Calculated properties

1. Na2Bi2S3Se (Imm2): HSE06@PBE calculated Eg (direct) 1.243 eV
2. Ga2AlBN4 (Pm), -3% biaxial strain in the (001) plane, other dimensions held: GW (G0W0@PBE) calculated Eg (direct) 3.604 eV
3. SnZnSe2 (P3m1): PBEsol calculated Eg (direct) 0.936 eV
4. rocksalt thallous chloride: PBEsol calculated Eg (direct) 2.091 eV; vs experimental value: TlCl (Pm-3m): smallest direct gap 3.42 eV
5. Ga3PAs2 (Imm2): PBE calculated Eg (direct) 0.584 eV
6. BaAl2HfO6 (P4/mmm), on the lattice of PbAl2HfO6: HSE06@PBE calculated Eg (direct) 4.453 eV
7. Zn4GeSiO8 (I-4), +1.2% shear strain between [001] and [100]: LDA calculated Eg (direct) 2.590 eV
8. PbSrZr2O6 (Amm2), on the lattice of BaSrZr2O6: HSE06@PBE calculated Eg (direct) 5.044 eV
9. InZnSiN3 (Cc), +2.4% biaxial strain in the (001) plane, other dimensions held: PBE calculated Eg (direct) 1.724 eV
10. tin difluoride (SnF2) (P4_2/mnm): HSE06@PBE calculated Eg (direct) 3.662 eV
11. InGaSSe (P-3m1): LDA calculated Eg (direct) 0.419 eV
12. LaLuTa2S8 (Cm), on the lattice of LaScTa2S8: r2SCAN+rVV10 calculated Eg (direct) 1.098 eV
13. ZrSi2O6 (C2), on the lattice of GeSi2O6: PBEsol calculated Eg (direct) 5.257 eV
14. Janus SnSSe: LDA (VWN) calculated Eg (direct) 1.007 eV
15. ordered KCl0.5Br0.5 (R-3m), -1.6% biaxial strain in the (0001) plane: PBE calculated Eg (direct) 4.469 eV
16. GeBi2Te4, sheet, -1% uniaxial strain along a shortest lattice vector: HSE06 calculated Eg (direct) 1.512 eV
17. anatase titanium(IV) oxide (I4_1/amd), -2% uniaxial strain along [110]: GW (G0W0@PBEsol) calculated Eg (direct) 4.085 eV; vs experimental value: unstrained TiO2 (anatase, I41/amd): smallest direct gap 3.5 eV
18. SnGeN2 (R3m): TPSS calculated Eg (direct) 1.508 eV
19. BaSrTiPbO6 (Pmm2), +0.8% biaxial strain in the (001) plane: HSEsol calculated Eg (direct) 3.011 eV
20. ordered W0.5Mo0.5Se2 (P-6m2): HSE06 calculated Eg (direct) 1.881 eV; vs experimental value: W0.5Mo0.5Se2 (alloy, P63/mmc): smallest direct gap 1.56 eV (optical absorption at room temperature)
21. wolframite indium orthotantalate: HSE03 calculated Eg (direct) 5.068 eV
22. Mo4SeTe7 (Pm), +3% biaxial strain in the (001) plane, other dimensions held: HSE06@PBE calculated Eg (direct) 1.164 eV
23. BaPbHfZrO6 (Pmmm), +1% uniaxial strain along [010]: PBEsol calculated Eg (direct) 3.609 eV
24. W2MoS6, 2D form, +1.2% uniaxial strain along a shortest lattice vector: HSE03 calculated Eg (direct) 2.213 eV
25. BaSr2P2O8 (R-3m), +1.5% biaxial strain in the (0001) plane: PBE calculated Eg (direct) 5.371 eV
26. LuYAl2O6 (P4/mmm): PBE calculated Eg (direct) 3.653 eV
27. zinc-blende SnC (F-43m): r²SCAN calculated Eg (direct) 0.915 eV
28. CdHgZn2S4 (P3m1), -1.2% biaxial strain in the (0001) plane: r²SCAN calculated Eg (direct) 1.179 eV
29. BST 50/50 (BaSrTi2O6) (P4mm), +1.5% biaxial strain in the (001) plane: PBE0 calculated Eg (direct) 4.225 eV; vs experimental value: BaSrTi2O6 (alloy, Pm-3m): smallest direct gap 3.96 eV (film, optical transmittance)
30. Li2TaNbO6 (Amm2), +1.5% biaxial strain in the (100) plane, other dimensions held: HSE06@PBE calculated Eg (direct) 5.498 eV
31. CsHgAs3O6 (R3), -1% biaxial strain in the (0001) plane: r²SCAN calculated Eg (direct) 2.274 eV
32. ordered GeS1.75Se0.25 (R3m): r²SCAN calculated Eg (direct) 0.405 eV